Calculated properties

Formula  Symmetry  Theory  Remark  Highest phonon wavenumber at q = 0 (without LO–TO splitting) [cm^-1]  measured
rhombohedral ordered Si0.5Ge0.5  R3m  GGA-PBEsol  without LO-TO splitting  461  Si0.5Ge0.5 (diamond-type random alloy, Fd-3m): highest zone-centre phonon = 490 cm⁻¹ (film, 300 K, Raman scattering)